First-principles data

Compound & Symmetry & System & expt. & Theory & Remark & Result \\
\hline
hexagonal Zn$_4$SrBa & P6/mmm, #191 & - & - & r2SCAN & - & bulk resistivity at room temperature 39.1 μΩ·cm \\
orthorhombic Cu$_5$Ti & Cmmm, #65 & - & - & HISS & - & mean atomic volume 12.7 Å3/atom \\
GaN & P42/mnm & - & GaN (wurtzite, P63mc): band gap = 3.5 eV (300 K) & HSE06 & - & calculated electronic band gap 3.22 eV \\
monoclinic Pb$_2$S$_3$ & C2/m, #12 & - & - & r2SCAN+rVV10+SOC & - & mean atomic volume 26.7 Å3/atom \\
hexagonal GaPtZr & P6$_3$/mmc, #194 & uniaxial [11$\bar{2}$0] strain of -0.75% & - & HSE06 & - & mean atomic volume 17.1 Å3/atom \\
trigonal TaZrTiSe$_6$ & P3m1, #156 & - & - & rVV10 & - & E$_{form}$ -1.02 eV atom⁻¹ \\
Cd2Zn3 & P-3m1 & - & - & HSE06 & - & electronic density of states near the Fermi level (within about 0.2 eV) 0.197 states/eV per atom \\
rhombohedral Ga$_7$P$_2$As$_3$Sb$_2$ & R3m, #160 & - & - & HSE06 & - & E$_{form}$ -0.37 eV atom⁻¹ \\
tetragonal GaZn$_2$LiO$_4$ & I$\bar{4}$2m, #121 & same cell size and shape as LiZn$_2$AlO$_4$ & - & GW (G₀W₀@HSE06) & - & calculated E$_g$ (direct) 4.530 eV \\
trigonal Ta$_2$SiGe$_3$ & P3m1, #156 & - & - & MS2 & - & electronic density of states near the Fermi level (within about 0.2 eV) 0.741 states/eV per atom \\
cubic AlCuRhTi & F$\bar{4}$3m, #216 & - & - & AM05 & - & mean atomic volume 13.6 Å3/atom \\
rhombohedral GaCuPdLa & R3m, #160 & - & - & r2SCAN & - & D$_{calc}$ 7.755 g cm⁻³; mean nearest-neighbour (NN) spacing 2.661 Å; cell length a 4.344 Å; unit cell dimension c 14.88 Å; mean bond length between the Pd site and its 7 nearest neighbours 2.702 Å \\
orthorhombic NbRbSe$_3$ & Cmc2$_1$, #36 & same cell size and shape as RbNbS$_3$ & - & PBEsol & - & mean nearest-neighbour (NN) spacing 2.640 Å; average distance from the Se site to its first coordination shell 2.545 Å \\
triclinic gold(III) bromide & P$\bar{1}$, #2 & at 3 GPa & - & rVV10 & without LO-TO splitting & top zone-centre optical mode 230 cm^-1 \\
NbRu3 & I4/mmm & - & - & r2SCAN & - & E$_{form}$ -0.09 eV atom⁻¹ \\
tetragonal PbBaCl$_4$ & P4/mmm, #123 & - & - & r2SCAN-L & - & hole effective mass (harmonic mean over directions) 1.594 m₀ \\
monoclinic indium monoselenide & C2/m, #12 & +1.5% equibiaxial strain in (100), other strain components zero & unstrained InSe (gamma (layered), R3m): highest zone-centre phonon = 227 cm⁻¹ (Raman) & HSE06+D3 & without LO-TO splitting & top zone-centre optical mode 224 cm^-1 \\
Li2 Lu1 S4 Y1 & I$\bar{4}$m2, #119 & - & - & PET-MAD-S 1.6+D3(BJ) (machine-learned potential) & - & B$_0$ 58 GPa \\
HfAuZn & P-6m2 & - & - & PET-OMat-S (machine-learned potential) & - & mean atomic volume 17.8 Å3/atom \\
rhombohedral NbLiS$_3$ & R3c, #161 & - & - & HSE06 & - & calculated electronic band gap 1.49 eV \\
tetragonal Zn$_2$ScLa & P4/mmm, #123 & - & - & r2SCAN & - & ρλ perpendicular to the c-axis 10.03 10⁻¹⁶ Ω m²; out-of-plane (c-axis) ρλ product 22.85 10⁻¹⁶ Ω m² \\
rhombohedral silver gallium telluride & R3m, #160 & - & AgGaTe2 (I-42d): formation enthalpy = -140.2 kJ/mol & r2SCAN+SOC & - & E$_{form}$ -0.23 eV atom⁻¹ \\
trigonal Sc$_3$Sb$_2$S & P$\bar{3}$m1, #164 & - & - & PBEsol & - & mean atomic volume 21.8 Å3/atom \\
orthorhombic Sn$_2$Se$_3$S & Fmm2, #42 & - & - & HSE06 & - & mean atomic volume 24.9 Å3/atom \\
Au2NiIn & I-4m2 & on the lattice of Au2AgIn & - & r2SCAN+rVV10 & - & electronic density of states near the Fermi level (within about 0.2 eV) 0.452 states/eV per atom; mean Fermi velocity ⟨v$_F$⟩ 6.967 10⁵ m/s; max. atomic spin moment m$_s$ 0.000 μ_B \\
CdSn3Te4 & P4/mmm & - & - & AM05 & - & E$_{form}$ -0.27 eV atom⁻¹ \\
monoclinic WZr$_2$ & C2/m, #12 & same cell size and shape as Ti$_2$W & - & HSE06 & - & electronic density of states near the Fermi level (within about 0.2 eV) 0.865 states/eV per atom \\
triclinic In$_2$Zn$_2$Ag$_2$Se$_5$S & P1, #1 & - & - & SevenNet-0+D3(BJ) (machine-learned potential) & - & shear modulus (VRH average) 10.72 GPa; Young's modulus E in the Hill approximation 30.09 GPa; highest phonon frequency at q = 0 for the cell used in the calculation 271.9 cm^-1; mixing enthalpy with respect to Cm AgZnInS$_3$ and Cm AgZnInSe$_3$ 1.749 meV/atom; polycrystalline Poisson's ratio ν (Hill average) 0.404; isotropic aggregate V$_P$ 3.486 km/s \\
tetragonal NbBa$_2$S$_2$Se$_2$ & I4/mmm, #139 & - & - & r2SCAN & - & bulk resistivity at room temperature 109.0 μΩ·cm \\
orthorhombic GeSi$_4$C$_5$ & Imm2, #44 & - & - & r2SCAN & doubtful & electron effective mass 0.29 m₀ \\
monoclinic Ru$_2$SrS$_4$O$_2$ & C2, #5 & - & - & PBEsol & - & D$_{calc}$ 4.571 g cm⁻³; mean nearest-neighbour (NN) spacing 2.148 Å; cell length a 5.847 Å; b lattice parameter 10.13 Å; unit cell dimension c 5.538 Å; lattice parameter β (conventional cell) 94.92 degrees \\
Ga2S3 & Fddd & - & Ga2S3 (Cc): band gap = 2.8 eV & PBEsol & - & calculated electronic band gap 0.63 eV \\